We ran LDA on W2S3Se (space group P-6m2, no. 187) (P-6m2 ordering, 15% unlike pairs) and found that its calculated lowest direct band-gap energy E_dir is 1.177 eV.
When TiHfO4 (space group P4/nbm, no. 125) ((001) biaxial strain, ε = -2.4%) is calculated with GGA-PBEsol, the calculated lowest direct band-gap energy E_dir is 2.939 eV.
When a 2D sheet of Ga3Se2S is calculated with AM05, the calculated lowest direct band-gap energy E_dir is 2.126 eV.
We ran AM05 on ZnMgF4 (space group Cmmm, no. 65) and found that its calculated lowest direct band-gap energy E_dir is 4.794 eV.
When GaIn3Se2S2 (space group P3m1, no. 156) is calculated with GW (G₀W₀@PBE), the calculated lowest direct band-gap energy E_dir is 1.083 eV.
We ran GGA-PBE on SnTi2PbO6 (space group P4/mmm, no. 123) (under 6 GPa pressure) and found that its calculated lowest direct band-gap energy E_dir is 1.250 eV.
When AlB7N8 (space group Cmm2, no. 35) is calculated with LDA, the calculated lowest direct band-gap energy E_dir is 3.904 eV.
When BP (space group P-6m2) is calculated with LDA, the calculated lowest direct band-gap energy E_dir is 0.709 eV. In the lab, BP (F-43m) shows a smallest direct gap of 4.25 eV (film, photo- and electroreflectance).
When InB3N3P (space group Pmm2, no. 25) is calculated with PBE+D3(BJ), the calculated lowest direct band-gap energy E_dir is 0.290 eV.
When CdMgSSe (space group Pmm2, no. 25) is calculated with HSE06@PBE, the calculated lowest direct band-gap energy E_dir is 2.562 eV.
When Si5Ge3 (space group P-43m, no. 215) is calculated with GGA-PBE, the calculated lowest direct band-gap energy E_dir is 0.616 eV.
When zincblende CdTe (under +4.5% shear between [110] and [001]) is calculated with HSE06@PBE, the calculated lowest direct band-gap energy E_dir is 1.320 eV. Experiment gives unstrained CdTe (zincblende, F-43m) a band gap of 1.43 eV (298 K).
We ran HSE06@PBE on SnGe5N8 (space group F-43m) and found that its calculated lowest direct band-gap energy E_dir is 2.580 eV.
When KNbS3 (space group R3m) is calculated with HSE06@PBE, the calculated lowest direct band-gap energy E_dir is 2.536 eV.
When hexagonal Ge2Sb2Te5 (space group P-3m1) (+1.8% shear strain between [11-20] and [0001]) is calculated with rev-vdW-DF2 (remark: doubtful: the k-points may have missed a band edge, or a crossing of bands), the calculated lowest direct band-gap energy E_dir is 0.283 eV. In the lab, unstrained Ge2Sb2Te5 (hexagonal, P-3m1) shows an optical gap of 0.5 eV.
When Zr2Hf3S10 (space group C2/m, no. 12) (-1% uniaxial deformation along [010]) is calculated with PBE+D3(BJ), the calculated lowest direct band-gap energy E_dir is 0.929 eV.